First-principles data

When Ag16CuCd8Si7O32 [P1, triclinic] is calculated with DFT (r2SCAN) (remark: the magnetic order is undecided), the largest atomic moment is 0.22 μB, the magnetisation is 0.01 T and the lead of parallel spins over the best other order is 0.0 meV per magnetic atom.
When NiIn8As7S32 [C2, monoclinic] is calculated with r2SCANh (remark: the magnetic order is undecided), the largest atomic moment is 0.58 μB and the magnetisation is 0.01 T.
We ran DFT (r2SCAN) on Sc2Zr3C4 [C2/m] (remark: the magnetic order is undecided) and found that its largest atomic moment is 0.04 μB, its magnetisation is 0.04 T and its size of the spin polarisation at Fermi level is 40 %.
We ran DFT (r2SCAN) on HoThCo4 [F-43m, cubic] (remark: 4f moments left out) and found that its largest atomic moment is 1.19 μB, its magnetisation is 0.39 T, its size of the spin polarisation at Fermi level is 30 % and its lead of parallel spins over the best other order is 8 meV per magnetic atom.
When Ni5Zn [Cmmm, orthorhombic] is calculated with DFT (r2SCAN), the largest atomic moment is 0.65 μB, the magnetisation is 0.49 T, the size of the spin polarisation at Fermi level is 63 % and the lead of parallel spins over the best other order is 29 meV per magnetic atom.
When Ni7SnB16O32 [C2, monoclinic] is calculated with r2SCAN+U, the largest atomic moment is 1.73 μB, the magnetisation is 0.05 T and the lead of parallel spins over the best other order is -5 meV per magnetic atom.
We ran DFT (r2SCAN) on NaV2O4 [Pnma] and found that its largest atomic moment is 1.23 μB, its magnetisation is 0.50 T, its size of the spin polarisation at Fermi level is 100 % and its lead of parallel spins over the best other order is 20 meV per magnetic atom.
When UIr2 [Fd-3m] is calculated with DFT (r2SCAN), the largest atomic moment is 2.08 μB, the magnetisation is 0.46 T, the size of the spin polarisation at Fermi level is 26 % and the lead of parallel spins over the best other order is 14 meV per magnetic atom.
When HfMnFe4 [F-43m] is calculated with DFT (r2SCAN), the largest atomic moment is 3.62 μB, the magnetisation is 1.67 T, the size of the spin polarisation at Fermi level is 9 % and the lead of parallel spins over the best other order is 132 meV per magnetic atom.
We ran r2SCAN+U on NaMoO3 [P21/c, monoclinic] and found that its largest atomic moment is 0.61 μB, its magnetisation is 0.00 T, its size of the spin polarisation at Fermi level is 0.00 % and its lead of parallel spins over the best other order is -25 meV per magnetic atom.
We ran DFT (r2SCAN) on Mg2CrGa3 [Cmcm] and found that its largest atomic moment is 2.93 μB, its magnetisation is 0.00 T, its size of the spin polarisation at Fermi level is 0.00 % and its lead of parallel spins over the best other order is -344 meV per magnetic atom.
When GdAu2 [I4/mmm, tetragonal] is calculated with DFT (r2SCAN), the largest atomic moment is 7.09 μB, the magnetisation is 0.00 T, the size of the spin polarisation at Fermi level is 0.00 % and the lead of parallel spins over the best other order is -8 meV per magnetic atom.
We ran DFT (r2SCAN) on Fe6CoSi [R3m, rhombohedral] and found that its largest atomic moment is 2.83 μB, its magnetisation is 2.13 T, its size of the spin polarisation at Fermi level is 36 % and its lead of parallel spins over the best other order is 47 meV per magnetic atom.
When LaNi4(AsO3)(AsO5)(AsO4) [P1] is calculated with r2SCAN+U+rVV10, the largest atomic moment is 1.66 μB, the magnetisation is 0.00 T and the lead of parallel spins over the best other order is -22 meV per magnetic atom.
We ran r2SCAN+rVV10 on Co2NbGa [P4/mmm] and found that its largest atomic moment is 1.17 μB, its magnetisation is 0.46 T, its size of the spin polarisation at Fermi level is 94 % and its lead of parallel spins over the best other order is 46 meV per magnetic atom. In the lab, Co2NbGa (Fm-3m) shows a saturation moment per atom of 0.3475 μB.
When HoFe3Ge2 [Pnma] is calculated with DFT (r2SCAN) (remark: 4f moments left out), the largest atomic moment is 2.78 μB, the magnetisation is 0.96 T, the size of the spin polarisation at Fermi level is 3 % and the lead of parallel spins over the best other order is 8 meV per magnetic atom.